Simulation summary

crystal, symmetry, system, method, result, measured
PdGeS, "Pca2_1, no. 29", (010)-plane biaxial strain: +1.5%, r²SCAN, median photon energy of the optical transitions 2.231 eV; energy relative to the unstrained structure 6.045 meV/atom; mean in-plane stress (negative in compression) 3.757 GPa, -
GaAuOS, "P2_1/c, no. 14", -, HLE16, hole effective mass (harmonic mean over directions) 4.539 m₀; median photon energy of the optical transitions 6.703 eV, -
Zr2GePTe2, "P-4m2, no. 115", -, r²SCAN+D3(BJ), spectral reflectance at 589 nm 41.50 %; index of refraction at 589 nm 3.941; k (589 nm) 1.592; index of refraction at 193 nm 1.550; k (193 nm) 2.332, -
CdCu2GeSe2Te2, "Fmm2, no. 42", "-2.4% uniaxial deformation along [100], cell otherwise fixed", r²SCAN, energy relative to the unstrained structure 4.760 meV/atom; stress along the uniaxial loading direction (positive for tension) -2.406 GPa, -
Zn4Sn3SiP8, C2, -1.2% biaxial strain in the (001) plane, HSE, mean atomic volume 21.4 A^3/atom, -
Ba5P4, "Cmce, no. 64", -, GGA-PBEsol, mean atomic volume 31.3 A^3/atom, Ba5P4 (Pnma): volume = 32.10 Å³/atom (diffraction)
Nb3TiS4Se4, "P3m1, no. 156", pressurized to 3 GPa, HSE06+D3(BJ), theoretical band gap 0.00 eV, -
B-tantalum pentoxide, -, "-4.5% uniaxial deformation along [100], cell otherwise fixed", HSE, theoretical band gap 4.94 eV, unstrained Ta2O5 (phase not stated): band gap = 4.0 eV
NbTi3Si2, "Cmme, no. 67", -, r²SCAN, mean atomic volume 15.6 A^3/atom, -
PbCs2O2, "P-1, no. 2", -, r²SCAN, largest O–ligand distance in the first coordination shell 2.268 angstrom, -
Pt3MoSi5, "P3m1, no. 156", -, PET-OMat-S (machine-learned potential), lowest Γ-point phonon frequency excluding acoustic modes (imaginary reported as negative) 27.28 1/cm, -
NaAg2AlF6, Fm-3m, -, MS-B86bl, mean atomic volume 13.3 A^3/atom, -